Comparing methods with experiment: volume

Eu3Ga8 (Immm)
- calculated, r2SCAN: 21.92 Å³/atom
- calculated, PBE: 22.34 Å³/atom
- lab: 22.65 Å³/atom (diffraction)

CsLaZnTe3 (Cmcm)
- calculated, PBE: 40.56 Å³/atom
- calculated, HSE06: 40.1 Å³/atom
- calculated, r2SCAN: 39.74 Å³/atom
- lab: 37.97 Å³/atom (153 K, diffraction)

C5H11PN2F4 (P-1)
- calculated, r2SCAN+rVV10: 8.19 Å³/atom
- lab: 8.93 Å³/atom (173 K, diffraction)

C6H6B2O4F2 (P-1)
- calculated, HSE06+D3: 9.383 Å³/atom
- calculated, r2SCAN+D3(BJ): 9 Å³/atom
- calculated, r2SCAN+rVV10: 8.83 Å³/atom
- lab: 9.34 Å³/atom (100 K, diffraction)

marcasite-type OsP2 (Pnnm)
- calculated, HSE06: 14.53 Å³/atom
- calculated, LDA: 14.36 Å³/atom
- calculated, PBEsol: 14.55 Å³/atom
- lab: 14.64 Å³/atom (diffraction)

hexagonal perovskite Ba3DyRu2O9
- calculated, r2SCAN: 14.59 Å³/atom
- lab: 14.48 Å³/atom (diffraction)

PuTe (Fm-3m)
- calculated, r2SCAN+rVV10: 31.15 Å³/atom
- calculated, MACE-MPA-0 (machine-learned potential): 31.2 Å³/atom
- calculated, PBEsol: 29.39 Å³/atom
- lab: 29.09 Å³/atom (diffraction)
- lab: 29.55 Å³/atom (diffraction)

orthorhombic LaInO3 (Pnma)
- calculated, PBE: 14.47 Å³/atom
- calculated, r2SCAN: 14.08 Å³/atom
- calculated, LDA: 13.53 Å³/atom
- lab: 13.97 Å³/atom (295 K, diffraction)

Rb2LiLa(BO3)2 (P21/c)
- calculated, r2SCAN: 15.02 Å³/atom
- lab: 15.03 Å³/atom (296 K, diffraction)

Tl4SnTe3 (I4/mcm)
- calculated, r2SCAN: 32.78 Å³/atom
- calculated, PBE: 33.4 Å³/atom
- calculated, r2SCAN+rVV10: 31.73 Å³/atom
- lab: 31.84 Å³/atom (diffraction)

C10H9NO3 (P-1)
- calculated, r2SCAN+rVV10: 8.84 Å³/atom
- lab: 9.70 Å³/atom (150 K, diffraction)

delafossite LaCuO2 (R-3m)
- calculated, PBE0: 18.08 Å³/atom
- calculated, PBE: 18.37 Å³/atom
- calculated, HSE06: 18.08 Å³/atom
- lab: 18.10 Å³/atom (diffraction)